| formula | method | result | observed |
|---|---|---|---|
| A15 AuTi3 | r2SCAN | cohesive energy 4.76 eV per atom | - |
| farringtonite Mg3P2O8 | BLYP | lattice constant a 5.139 Å; lattice constant b 8.396 Å; lattice constant c 8.995 Å; cell angle β 119.97 degrees | a = 5.077, b = 8.231, c = 8.833 Å (monoclinic alpha phase, powder XRD, on the paper's own axes) |